DFT results

- Ag1 Ca2 La1 Se4 (Cmmm, No. 65): PET-OMAD-S (machine-learned potential) (remark: without LO-TO splitting) highest optical phonon frequency at Γ 224 cm^-1
- Mn3 Pt1 (Pm-3m, No. 221), ++− spin pattern: DFT (LDA) calculated E$_{gap}$ 0.00 eV; vs measured: Mn3 Pt1 (cubic L1_2, Pm-3m): band gap = 0 eV (metallic, no gap)
- NpH3 (P-3m1), +1.2% biaxial strain in the (0001) plane: DFT-PBEsol V/N 9.4 Å³/atom
- BiZnPTe (R-3m): rev-vdW-DF2 calculated E$_{gap}$ 0.34 eV
- Sr4Zn3Ga (Pmm2): DFT (LDA) (remark: doubtful: it relaxed to a cell whose proportions differ from the given one's by over 8%) calculated E$_{gap}$ 0.00 eV
- Al2 Mg1 Se4 (Ima2, No. 46), Ima2 configuration: B1WC (remark: doubtful: it includes the strain energy of another functional's geometry) total energy with respect to the P-42m-ordered phase 30.02 meV/atom
- C$_{16}$H$_{12}$O$_2$S$_9$ (P-1, No. 2): r2SCAN+D3(BJ) calculated E$_g$^dir 1.151 eV
- C$_{14}$H$_{12}$Cl$_6$Si$_2$ (P-1, No. 2), (001) in-plane biaxial strain of +1.5%, no out-of-plane cell relaxation: HSE06+D3 calculated E$_{gap}$ 5.23 eV
- PuRh2Si2 (I4/mmm), +3% biaxial strain in the (100) plane, other dimensions held: MACE-MPA-0 (machine-learned potential) (remark: not the ground state) ΔE vs. the undeformed cell 26.11 meV/atom, average in-plane stress (σ$_{xx}$ + σ$_{yy}$)/2 (tensile > 0) 7.742 GPa
- BiInF6 (P3): hybrid DFT (HSE06) (remark: doubtful: it relaxed to a cell whose proportions differ from the given one's by over 8%) total energy with respect to the R-3-ordered phase 3.701 meV/atom
- Pb1 Sr1 Te4 Zn2 (P2/m, No. 10): DFT-PBEsol formation energy from the elements -0.53 eV atom⁻¹
- S1 Se2 (P2$_1$, No. 4): DD-r2SCANH calculated E$_{gap}$ 2.32 eV
- Cu4 Hf3 Ta1 (P4/mmm, No. 123): MACE-MPA-0 (machine-learned potential) VRH shear modulus G 32.94 GPa, E$_{Hill}$ 91.03 GPa, elastic modulus C$_{11}$ 138.3 GPa, elastic modulus C$_{12}$ 125.5 GPa, elastic modulus C$_{13}$ 119.0 GPa, elastic modulus C$_{33}$ 153.0 GPa
- Cd$_2$CoC$_{10}$N$_4$O$_8$H$_{14}$Cl$_4$ (P-1, No. 2): DFT-PBEsol magnetic moment 0.02 Bohr magnetons per atom
- Cd1 O6 Se1 Ti1 (P-31c, No. 163): DFT-PBEsol calculated E$_{gap}$ 1.56 eV
- P3 Rh4 Sr1 (P4/mmm, No. 123): HSEsol DOS within ~0.2 eV of E$_F$ 0.239 states/eV per atom
- LiYO2 (P4/nmm): DFT (LDA) hole effective mass (harmonic mean over directions) 1.784 m_0
- α-B (R-3m, No. 166), [11-20] axis strained uniaxially by -0.8%: hybrid DFT (HSE06) V/N 7.1 Å³/atom; vs measured: unstrained B (R-3m): volume = 7.32 Å³/atom (diffraction)
- K1 Li1 Te2 Zn1 (I-4m2, No. 119): PET-OMAD-S (machine-learned potential) V/N 27.5 Å³/atom
- Fe1 Ga1 In1 (Pmmm, No. 47), at the lattice parameters of FeGaAl: DFT (LDA) DOS within ~0.2 eV of E$_F$ 0.636 states/eV per atom, mean magnitude of the group velocity on the Fermi surface 4.549 10⁵ m/s, highest spin magnetic moment among all atomic sites 0.000 μ_B
- Li1 Lu2 O6 Os1 (P2$_1$/c, No. 14): hybrid DFT (HSE06) calculated E$_{gap}$ 1.97 eV
- C4 Cr1 Hf1 Nb2 (C2/m, No. 12), at the lattice parameters of TiCrNb$_2$C$_4$: PBEsol+DMFT long-time d-shell moment in the paramagnet (maximum over sites) 1.090 μ_B, maximum equal-time d-shell moment 2.134 μ_B, mass enhancement m*/m 1.979
- Y5ScSb6 (C2/m), +0.75% biaxial strain in the (001) plane: DFT-PBEsol V/N 28.1 Å³/atom
- As2 S2 Se1 (R3m, No. 160), at the lattice parameters of Sb$_2$S$_2$Se: vdW-DF hole effective mass (harmonic mean over directions) 1.595 m_0
- ZrTiS2 (Pmma): vdW-DF3-opt2 V/N 16.1 Å³/atom
- Cl2 Cs2 F4 Hf1 (C2/m, No. 12): DFT-PBEsol (remark: doubtful) hole effective mass (harmonic mean over directions) 2.977 m_0, ν$_{VRH}$ 0.325
- S2 Se4 Ta2 W1 (Cm, No. 8): rev-vdW-DF2 DOS within ~0.2 eV of E$_F$ 0.234 states/eV per atom
- Cu1 In1 Pd1 Zr1 (F-43m, No. 216), at the lattice parameters of TiPdCuIn: MS-PBEl DOS within ~0.2 eV of E$_F$ 0.350 states/eV per atom, mean magnitude of the group velocity on the Fermi surface 4.942 10⁵ m/s
- C1 Rh1 Y1 (P4$_2$/mmc, No. 131): DFT-PBEsol wavenumber of the lowest-lying optical phonon at the Brillouin zone centre (negative if imaginary) 76.43 cm^-1
- In2 Ir1 (Fm-3m, No. 225): BEEF-vdW formation energy from the elements -0.13 eV atom⁻¹
- Ge1 Se1 Ti1 (P4/nmm, No. 129): BEEF-vdW V/N 17.5 Å³/atom
- Mg2 O4 Sn1 (C2/m, No. 12), [100] axis strained uniaxially by -0.75%: hybrid DFT (HSE06) calculated E$_g$^dir 4.523 eV, hole effective mass (harmonic mean over directions) 1.870 m_0, ΔE vs. the undeformed cell 0.021 meV/atom, stress along the uniaxial loading direction (positive for tension) 0.163 GPa